Calculated properties

DFT-HSE06 run on YAlSiSe (space group P3m1) finished: formation energy from the elements = -0.99 eV per atom
r²SCAN+rVV10 run on Cd2YKTe4 (space group P-3m1) finished: formation energy from the elements = -1.06 eV per atom
DFT-HSE06 run on HfBiO3F (space group Pc) finished: formation energy from the elements = -2.63 eV per atom
DFT-r2SCAN run on ReCuN2 (space group P-6m2) finished: formation energy from the elements = -0.17 eV per atom
DFT-r2SCAN run on Cr7Se9Cl3 (space group Cm) finished: formation energy from the elements = -0.95 eV per atom
DFT-r2SCAN run on Sr2TlO3Br (space group P-6m2) finished: formation energy from the elements = -2.18 eV per atom
r²SCAN+D4 run on NH4N5S4O (space group C2/m) finished: formation energy from the elements = 0.06 eV per atom
DFT-r2SCAN run on La3Au4Si4 (space group P-4m2) finished: formation energy from the elements = -0.84 eV per atom
DFT-PBE run on VP2O7 (space group P21/m) finished: formation energy from the elements = -1.97 eV per atom
r²SCAN+rVV10 run on MnP-type NiSi (space group Pnma) finished: formation energy from the elements = -0.49 eV per atom [experiment: formation enthalpy = -86.3 kJ/mol, or -0.447 eV/atom]
DFT-r2SCAN run on SnPt4MgY4 (space group P4/mbm) finished: formation energy from the elements = -1.16 eV per atom
DFT-PBE run on BeP2O6 (space group I212121) finished: formation energy from the elements = -2.21 eV per atom
r²SCAN+U run on Ag2CoCl4 (space group I-42m) finished: formation energy from the elements = -0.78 eV per atom
DFT-r2SCAN run on Be5ZnO6 (space group Pmn21) finished: formation energy from the elements = -2.71 eV per atom
rev-vdW-DF2 run on Si3I4Cl4 (space group C2) finished: formation energy from the elements = -0.59 eV per atom
DFT-PBE run on Fe5Ta3B2 (space group P4/mbm), spin-restricted finished: formation energy from the elements = -0.45 eV per atom